DFT results

| formula | space group | theory | remark | formation energy [eV per atom] | lab value |
|---|---|---|---|---|---|
| ordered Mg0.5Hg0.5Te | P3m1 | WC | - | -0.49 | - |
| Sc3NbO | Pm-3m | r²SCAN | - | -1.18 | - |
| Ti8ZnPt3 | C2/m | SevenNet-l3i5 (machine-learned potential) | - | -0.63 | - |
| Sr2ZnS2F2 | P-4m2 | GGA-PBEsol | - | -2.52 | - |
| YMgLa2 | Fm-3m | GGA-PBEsol | - | 0.03 | - |
| HfV4W | F-43m | HSE | - | -0.04 | - |
| TiIr3 | P63/mmc | LDA | doubtful: it includes the strain energy of another functional's geometry | -0.67 | - |
| CsNbOBrCl3 | P1 | r²SCAN | - | -2.01 | - |
| MnHgCl2 | C2/m | HSE | - | -1.19 | - |
| BiInO3 (bismuth indate) | R-3 | rev-vdW-DF2 | doubtful: it includes the strain energy of another functional's geometry | -1.50 | - |
| Cs3ClBr2 | P-3m1 | HSE | - | -2.01 | - |
| MnFe2Si3 | Cmmm | PET-OMat-S (machine-learned potential) | - | -0.31 | - |
| RbSbO2 | C2/c | HSE | - | -1.52 | - |
| tetragonal potassium niobium oxide | - | OFR2 | - | -2.66 | KNbO3 (orthorhombic perovskite, Amm2): formation enthalpy = -1336 kJ/mol (powder, 298 K, oxide melt solution calorimetry with thermochemical cycle) |
| ordered Sn0.25Ge0.125Si0.625 | P3m1 | LDA | - | 0.13 | - |
| Ta2WNbC4 | Cmmm | HSE | doubtful: it includes the strain energy of another functional's geometry | -0.48 | - |
| Ni3Pd3In2Sn4 | Imm2 | rMS-RPBEl | doubtful: it includes the strain energy of another functional's geometry | -0.39 | - |
| La2NiPd3As4 | C222 | GGA-PBEsol | - | -0.91 | - |
| Na2SnZrS4 | P2/m | HSE | - | -1.28 | - |
| CdSc2Ag | P4/mmm | GGA-PBEsol | - | -0.31 | - |
| Sr2Pb4Te5S | C2/m | MACE-MPA-0 (machine-learned potential) | - | -0.89 | - |
| AgAlSe2 | P42/m | PET-MAD-S 1.6 (machine-learned potential) | - | -0.67 | - |
| Ga4P2AsSb | P-4m2 | PET-OMat-S (machine-learned potential) | - | -0.28 | - |
| Ge2Sn7C | R3m | HSE | - | 0.41 | - |
| LaAgIn2 | R3m | PET-OMAD-S (machine-learned potential) | - | -0.31 | - |
| PtCuAl2 | I-4m2 | HSE | doubtful: it includes the strain energy of another functional's geometry | -0.71 | - |
| ZrHf2CuN | P4/mmm | r²SCAN | - | -0.76 | - |
| MgCd4Te5 | I-4 | PBEsol+D3(BJ) | doubtful: it includes the strain energy of another functional's geometry | -0.35 | - |
| Ti4AuC2S | P-6m2 | MACE-MPA-0 (machine-learned potential) | - | -0.97 | - |
| In7As6Sb | R3m | LDA | doubtful: it includes the strain energy of another functional's geometry | -0.18 | - |
| ZrSn2 | Fddd | OFR2 | - | -0.46 | - |
| In2Ga2S3Se | R3m | r²SCAN | doubtful: it includes the strain energy of another functional's geometry | -0.71 | - |